Calculated properties

Ba₃Na₃AsSb₂ (space group P6̄2m, #189), (101̄0) facet, 7.2 Å film by r²SCAN => theoretical Eg (direct) 0.621 eV
Ga₅P₂As₂Sb (space group C2, #5), (100) facet, 8.9 Å film by HSE06 => theoretical Eg (direct) 1.456 eV
CuLaS₂ (space group Pnma, #62) by sX-LDA => theoretical Eg (direct) 2.587 eV
Ge₂Si₂C (space group Cm, #8), (010) facet, 3.6 Å film by HSE06 => theoretical Eg (direct) 1.391 eV
KScSe2 (space group R3m) by HSE06 => theoretical Eg (direct) 3.067 eV
GaAl4P2Sb3 (space group Cm), (010) surface, 6.2 Å film by HSE03 => theoretical Eg (direct) 0.837 eV
Ga₃In₂P₄As (space group Imm2, #44), (100) facet, 8.0 Å film by r²SCAN => theoretical Eg (direct) 1.599 eV
TlRbI₂ (space group R3̄m, #166), (101̄0) facet, 8.7 Å film by N12-SX => theoretical Eg (direct) 3.286 eV
Li₂FrAs, thin (010)-oriented layer, about 14 Å thick (on the ordered crystal's own axes), with In for the outermost Li by WC => theoretical Eg (direct) 1.013 eV
silver indium telluride (AgInTe₂) (space group Pna2₁, #33) by N12-SX => theoretical Eg (direct) 1.002 eV [observed: AgInTe2 (I-42d): smallest direct gap = 1.12 eV (300 K, absorption)]
ordered InP₀.₆As₀.₄ (space group C2, #5), (100) facet, 9.4 Å film by EV93 => theoretical Eg (direct) 1.241 eV [observed: InP0.6As0.4 (alloy, F-43m): band gap = 0.93 eV (film, 4 K, photoluminescence)]
Ag2HgGeSe2Te2 (space group Fmm2), (110) surface, 9.2 Å film by HSE06 => theoretical Eg (direct) 1.680 eV
Ba₂Se₃ (space group I4₁md, #109), (110) facet, 6.4 Å film by HISS+SOC => theoretical Eg (direct) 2.305 eV
BaMgO2 (space group P4/nmm) by HISS => theoretical Eg (direct) 5.005 eV
germanium disulfide (GeS₂) (space group Fdd2, #43), (010) facet, 15.0 Å film by PBEsol => theoretical Eg (direct) 1.652 eV
Ba2CaS3 (space group Immm), (100) surface, 8.6 Å film by HSE06 => theoretical Eg (direct) 3.120 eV
tetragonal cesium pertechnetate by HSE06 => theoretical Eg (direct) 5.346 eV
Cs2AgAuTe2 (space group P-6m2), (11-20) surface, 7.1 Å film by HSE12 => theoretical Eg (direct) 2.640 eV
Mo₃W₂S₄Se₆ (space group Cm, #8), ultrathin sheet, 2 layers by r2SCAN+D3(BJ) => theoretical Eg (direct) 1.591 eV
SnPbPo₂ (space group R3̄m, #166), (112̄0) facet, 4.6 Å film by r²SCAN => theoretical Eg (direct) 0.820 eV
AlGa₂InO₆ (space group R3̄, #148), (112̄0) facet, 5.2 Å film by HSE06 => theoretical Eg (direct) 3.730 eV
BaCaTe4 (space group P4/nbm), (100) surface, 13.8 Å film by HSE06 => theoretical Eg (direct) 1.755 eV
potassium calcium bromide (KCaBr₃) (space group R3̄, #148), (0001) facet, 14.3 Å film by WC => theoretical Eg (direct) 4.364 eV
ScY₅N₆ (space group C2/m, #12) by HSE06 => theoretical Eg (direct) 1.576 eV